Simulation summary

Formula & Space group & System & Theory & Atomic volume [A^3/atom] & experiment \\
\hline
Sc3N2S & Immm, no. 71 & - & SOGGA11 & 13.5 & - \\
2H-tin(IV) sulfide & P-3m1, no. 164 & - & rev-vdW-DF2 & 23.1 & - \\
Rh2O3(II)-type gallium(III) oxide & - & - & PBEsol & 9.4 & Ga2O3 (C2/m): volume = 10.44 Å³/atom (273 K, diffraction) \\
ordered SrNiSi2.5Ge0.5 & Amm2, no. 38 & - & HSE12s & 17.2 & - \\
Al2BP3 & P3m1, no. 156 & +2% uniaxial strain along [0001] & r2SCAN & 17.8 & - \\
lithium nitride & Pm-3m, no. 221 & +1.5% uniaxial strain along [001] & PBEsol & 14.5 & unstrained Li3N (P6/mmm): volume = 11.36 Å³/atom (diffraction) \\
aluminium monoxide & Imm2, no. 44 & - & r²SCAN+D3(BJ)-ATM & 14.5 & - \\
Ca4AsBiO & I4mm, no. 107 & - & AM05 & 24.5 & - \\
Li3Ga & Fm-3m & -2.4% biaxial strain in the (110) plane & MS2 & 15.1 & - \\
KGeO3 & P4mm, no. 99 & - & PBEsol & 14.0 & - \\
HgCuInSiS4 & I-4, no. 82 & - & PBEsol & 20.6 & - \\
BaSrAgGe & R3m & - & PET-MAD-S 1.6 (machine-learned potential) & 39.0 & - \\